Simulation summary

Q: What does LAK give for Sc₅Ga₃ in P6₃/mcm, #193?
A: The E_f is -0.5 eV atom⁻¹.
In the lab, Sc5Ga3 (P63/mcm) shows a formation enthalpy of -0.616 eV per atom (give or take 0.021, by high-temperature direct synthesis calorimetry).

Q: What does r²SCAN0 give for Cs4Ge(P2Se6)2 in Pca21?
A: The calculated band gap is 3.3 eV.
In experiments on Cs4Ge(P2Se6)2 (orthorhombic), the band gap is 2.0 eV.

Q: What does hybrid DFT (HSE06) give for olivine lithium nickel phosphate?
A: The unit-cell parameter a is 10.054 Å, the b lattice parameter is 5.862 Å and the c-axis length is 4.676 Å.
Experimentally, it has a = 10.032, b = 5.852, c = 4.678 Å (olivine, powder XRD, on the paper's own axes).

Q: What does HSEsol give for calcium zinc oxysulfide in P6₃mc, #186?
A: The calculated Eg (direct) is 3.99 eV.
When it is measured, the band gap is 3.7 eV (experimental value quoted from Sambrook et al. 2007).

Task: estimate the rev-vdW-DF2 result for α-dilithium oxide.
Answer: E_f -2.0 eV atom⁻¹
When it is measured, the formation enthalpy is -598 kJ/mol (298 K, Kubaschewski thermochemical tables).

Task: estimate the vdW-DF-cx result for α-indium monochloride.
Answer: unit-cell parameter a 12.122 Å
In experiments on InCl (P213), a = 12.368 Å (cubic).

Q: What does r²SCAN+rVV10 give for alpha-antimony(III,V) oxide?
A: The atomization energy per atom is 4.40 eV atom⁻¹.
As measured, SbO2 (phase not stated) has a cohesive energy of 4.1853 eV per atom (0 K).

Task: estimate the DFT (LDA) result for NaYbP2S6 in P-1.
Answer: unit-cell parameter a 6.727 Å, b lattice parameter 6.932 Å, c-axis length 8.833 Å, unit-cell parameter α 88.15 deg, β 87.53 deg and angle between the a and b axes 89.42 deg

Task: estimate the hybrid DFT (HSE06) result for CdCl2-type nickel dichloride in R3̄m, #166.
Answer: E_f -1.3 eV atom⁻¹
When NiCl2 (R-3m) is measured, the formation enthalpy is -1.055 eV/atom (298 K).

Task: estimate the BEEF-vdW result for yttrium trichloride in C2/m, #12.
Answer: unit-cell parameter a 6.972 Å, b lattice parameter 12.056 Å, c-axis length 6.657 Å and β 110.60 deg
When it is measured, a = 6.92, b = 11.94, c = 6.44 Å (diffraction, on the paper's own axes).

Task: estimate the vdW-DF3-opt2 result for CdI2-type cobalt dibromide.
Answer: bulk modulus 26 GPa
When it is measured, the bulk modulus is 24.9 GPa.

Task: estimate the optB88-vdW result for NaCl-type sodium iodide.
Answer: bulk modulus 18 GPa
As measured, NaI (Fm-3m) has a bulk modulus of 14.5 GPa.

Q: What does r²SCAN+rVV10 give for copper zinc tin sulphide in I4̄, #82?
A: The unit-cell parameter a is 5.391 Å and the c-axis length is 10.778 Å.
Measurements on it find a = 5.411, c = 10.831 Å (powder, XRD).

Task: estimate the hybrid DFT (HSE06) result for YAB (yttrium aluminium borate) in R32, #155.
Answer: mean atomic volume 9 Å³ per atom
As measured, it has a volume of 9.03 Å³/atom (diffraction).

Task: estimate the AM05 result for Heusler Pd₂TiSn.
Answer: magnetic moment per atom 0.0 μB per atom

Task: estimate the hybrid DFT (HSE06) result for rock-salt BaS in Fm-3m.
Answer: calculated Eg (direct) 3.26 eV
When BaS (Fm-3m) is measured, the smallest direct gap is 3.94 eV (NaCl structure, 2 K, at X).